Simulation summary

cubic Bi2Sn2O7 | TM | volume: 14 Å³ per atom
Cu2ZnGeS4 (Fmm2) | GGA-PBEsol | volume: 18 Å³ per atom
CdIn2SiO6 (R3) | r²SCAN | volume: 11 Å³ per atom
Heusler TiFe2Al | GGA-PBEsol | volume: 12 Å³ per atom
Ti3Mo4 (I4/mmm), (001) biaxial strain, ε = -1.6% | GGA-PBEsol | volume: 15 Å³ per atom
Ti8Mn3Ag (P4/mmm) | r²SCAN | volume: 15 Å³ per atom
Cl (Cmce) | r2SCAN+D3(BJ) | volume: 26 Å³ per atom [lab value: volume = 28.35 Å³/atom (100 K, diffraction)]
CuSc2AlO5 (P3m1) | rev-vdW-DF2 | volume: 12 Å³ per atom
C7H7IN2O (P-1), at a pressure of 2 GPa | HSE06+D3 | volume: 10 Å³ per atom
LaWO4 (C2/c), (010) biaxial strain, ε = +1% | r²SCAN | volume: 14 Å³ per atom
Mg2YAsO6 (R3), R3 ordering, 46% unlike pairs | HSE | volume: 10 Å³ per atom
Li2ZnGeS4 (C2) | SevenNet-l3i5+D3(BJ) (machine-learned potential) | volume: 19 Å³ per atom [lab value: Li2ZnGeS4 (Pc): volume = 19.84 Å³/atom (296 K, diffraction)]
La2NiSnO6 (P4/mmm), at a pressure of 4.5 GPa | r²SCAN | volume: 12 Å³ per atom
FrKLuAgCl6 (F-43m) | TM | volume: 29 Å³ per atom
ordered Cd0.4Zn0.6Se (I-4m2), (001) biaxial strain, ε = +3.6% | GGA-PBEsol | volume: 25 Å³ per atom
Y2Zr2BiSb (Cmcm) | GGA-PBEsol | volume: 25 Å³ per atom
Sb4MnSe8 (R-3m) | GGA-PBEsol | volume: 25 Å³ per atom
TiCoPtAl (F-43m) | GGA-PBEsol | volume: 14 Å³ per atom
MoTe2 (P2_1/m) | rev-vdW-DF2 | volume: 26 Å³ per atom [lab value: MoTe2 (P63/mmc): volume = 24.96 Å³/atom (diffraction)]
Li3TaO4 (Pmn2_1), at a pressure of 7.5 GPa | GGA-PBEsol | volume: 10 Å³ per atom [lab value: Li3TaO4 (C2/c) at ambient pressure: volume = 9.43 Å³/atom (293 K, diffraction)]
Y4Hf3 (I4/mmm) | GGA-PBEsol | volume: 26 Å³ per atom
C5H4N2O3S2 (P-1) | rVV10 | volume: 11 Å³ per atom [lab value: volume = 11.38 Å³/atom (293 K, diffraction)]
AgAuGa2Se4 (I-4) | SevenNet-l3i5 (machine-learned potential) | volume: 26 Å³ per atom
Ba2TaO4 (I4/mmm) | TM | volume: 16 Å³ per atom